| crystal | space group | case | functional | remark | result | measured |
|---|---|---|---|---|---|---|
| Pb2WMoO8 | No. 82 | -1.5% biaxial strain in the (100) plane | DFT (PBE) | doubtful | hole mass (harmonic mean over directions) 1.484 m_e | - |
| SrMnTiSe4 | No. 74 | +1.5% biaxial strain in the (001) plane | DFT (PBEsol) | - | longest distance from Ti to its first shell of neighbours 2.658 Å; strain normal to the (001) plane -1.492 % | - |
| MoPt5 | No. 8 | - | DFT-LDA | - | lattice constant a 10.26 Å; lattice constant b 2.752 Å; lattice constant c 6.494 Å; density 20.16 g/cm³; mean distance to the nearest neighbour 2.696 Å; β of the conventional cell 105.7 ° | - |
| rock-salt ScSe | Fm-3m | - | DFT (PBE) | - | density of states within about 0.2 eV of the Fermi level 0.641 states/eV per atom; mean Fermi velocity 6.266 10⁵ m/s | - |
| Na2O | Pn-3m | at 2 GPa | DFT (r2SCAN) | - | theoretical smallest direct gap 1.077 eV | - |
| Mg10TlCd | C2 | - | PBE+D3(BJ) | - | theoretical band gap 0.00 eV | - |
| TaW3 | Cmmm | - | PET-OMAD-S (machine-learned potential) | - | formation energy -0.03 eV per atom | - |
| SnGe | No. 194 | - | DFT (PBE) | - | formation energy 0.18 eV per atom | - |
| InTe | - | nanosheet | DFT (r2SCAN) | - | ionization potential 5.65 eV | - |
| RuNiSi4 | No. 166 | - | SevenNet-l3i5 (machine-learned potential) | without LO-TO splitting | highest zone-center phonon frequency 307 cm⁻¹ | - |
| In4P3As | Cm | - | PBE+D3 | doubtful: it includes the strain energy of another functional's geometry | formation energy -0.26 eV per atom | - |
| NaSnN | P63mc | - | DFT-LDA | - | theoretical smallest direct gap 1.368 eV | - |
| Li2MgPb | P63/mmc | +1.2% biaxial strain in the (10-10) plane | SevenNet-0 (machine-learned potential) | - | energy relative to the unstrained cell 0.896 meV/atom; mean in-plane stress, positive in tension 0.537 GPa | - |
| Ru2GeSi | P21 | +1.6% uniaxial strain along [001] | DFT (PBEsol) | doubtful: the gap is so narrow that the bands may be crossed or inverted | theoretical smallest direct gap 0.267 eV | unstrained RuSi0.5Ge0.5 (alloy, P213): band gap = 0.2 eV (electrical transport) |
| cubic BaSi2 | P4132 | - | revTPSS | - | volume 25.0 Å³ per atom | BaSi2 (P-3m1): volume = 25.20 Å³/atom (diffraction) |
| InGaAl2P4 | No. 156 | +1.5% biaxial strain in the (0001) plane | PET-OMat-S (machine-learned potential) | - | lowest optical phonon at the zone centre (negative if imaginary) 56.64 cm⁻¹ | - |
| Au | No. 225 | - | DFT-LDA | - | density of states within about 0.2 eV of the Fermi level 0.280 states/eV per atom; mean Fermi velocity 13.45 10⁵ m/s; shear modulus (Hill average) 24.97 GPa; Young's modulus (Hill average) 71.85 GPa; elastic constant C11 212.9 GPa; elastic constant C12 185.6 GPa | shear modulus = 27 GPa (polycrystal, pure, annealed), Young's modulus = 77 GPa (298 K, commercial purity), C11 = 191 GPa (fcc), C12 = 157 GPa (single crystal, 298 K, adiabatic) |
| TiO2(B) | C2/m | -3% biaxial strain in the (001) plane, other dimensions held | DFT (PBE) | - | theoretical smallest direct gap 3.217 eV | unstrained TiO2 (anatase, I41/amd): smallest direct gap = 3.5 eV |
| Hf2ZrSe4Te2 | C2/m | +3.6% biaxial strain in the (100) plane, other dimensions held | PBE+D3(BJ) | - | mean distance to the nearest neighbour 2.724 Å; shortest distance from Hf to its first shell of neighbours 2.665 Å; longest distance from Hf to its first shell of neighbours 2.905 Å | - |
| MgZnO2 | No. 187 | +1.6% uniaxial strain along [0001], other dimensions held | PBEsol+D3(BJ) | - | energy relative to the unstrained cell 2.023 meV/atom; uniaxial stress, positive in tension 3.616 GPa | - |
| Ge2SiN4 | No. 9 | -1% uniaxial strain along [010] | DFT (r2SCAN) | - | lowest optical phonon at the zone centre (negative if imaginary) 172.2 cm⁻¹; mean electronic relative permittivity 4.947; long-wavelength refractive index (mean over directions) 2.224 | - |
| Th2AlH4 | No. 140 | - | r²SCAN+SOC | - | formation energy -0.51 eV per atom | - |
| VS2 | - | nanosheet | DFT-LDA | - | lattice constant a 3.090 Å; mean distance to the nearest neighbour 2.310 Å; height between the outermost atoms 2.933 Å | - |
| Li2TaNbO6 | No. 146 | +0.8% biaxial strain in the (0001) plane | DFT-LDA | doubtful | mean electron effective mass 1.23 electron masses | - |
| rhombohedral Sb | R-3m | - | DFT (PBEsol) | doubtful: the k-mesh, or the interpolation on it, may be too coarse | density of states within about 0.4 eV of the Fermi level 0.201 states/eV per atom | - |
| rock-salt KCl | Fm-3m | -3.6% biaxial strain in the (001) plane, other dimensions held | DFT (PBE) | doubtful | energy relative to the unstrained cell 14.10 meV/atom | - |
| LiTaO3 | No. 221 | - | DFT (PBE) | without LO-TO splitting | highest zone-center phonon frequency 589 cm⁻¹ | - |
| Sc2InAlN4 | No. 119 | - | mBJ | - | theoretical band gap 2.24 eV | - |
| Ba2PbTiO6 | No. 225 | - | DFT (PBE) | - | hole mass (harmonic mean over directions) 1.180 m_e | - |
| Zr2P | No. 189 | - | DFT (PBEsol) | - | formation energy -1.14 eV per atom | - |
| SnSi2O6 | C2/c | +0.5% biaxial strain in the (100) plane | HSE06@PBE | - | theoretical band gap 5.13 eV | - |
| ScBi2AlO6 | No. 146 | - | DFT (PBE) | - | hole mass (harmonic mean over directions) 2.696 m_e | - |